DFT-PBEsol run on trigonal ordered Cd0.25Zn0.75S (P3m1) finished: calculated E_g (direct) = 1.529 eV [experimental value: Cd0.25Zn0.75S (alloy, P63mc): band gap 3.2 eV (film, optical absorption)]
PET-OMat-S (machine-learned potential) run on trigonal La2Au2GeIn (P3m1), uniaxial strain ε = +3% along [1-100] finished: strain energy per atom = 2.993 meV/atom, stress along the uniaxial loading direction (positive for tension) = 1.322 GPa
MACE-MPA-0 (machine-learned potential) run on tetragonal GaAl2P3 (I-4m2), +2% equibiaxial strain in (100), other strain components zero finished: strain energy per atom = 10.82 meV/atom, average in-plane stress (tensile positive) = 4.022 GPa
DFT-PBE run on monoclinic Ca2YNbO6 (Cc) (remark: doubtful) finished: average electron effective mass = 3.35 mₑ
SevenNet-l3i5 (machine-learned potential) run on hexagonal EuNiPdAl9 (P-6m2) finished: E_f = -0.42 eV/atom
DFT (LDA) run on monoclinic Ta2VMn (P2/m), -2% equibiaxial strain in (001) finished: cell volume per atom = 14.1 Å3/atom
DFT-PBEsol run on tetragonal BaSrTi2O6 (P4mm) (remark: doubtful) finished: m_h* (harmonic average over directions) = 1.158 mₑ
DFT-PBEsol run on hexagonal V4C3Si (P63/mmc) finished: DOS near E_F (about ±0.4 eV) = 0.576 states/eV per atom, arithmetic mean of the Voigt and Reuss shear moduli = 161.2 GPa, isotropic Young's modulus in the Voigt–Reuss–Hill (VRH) scheme = 400.4 GPa, C11 = 452.1 GPa, C12 = 162.6 GPa, C13 = 167.4 GPa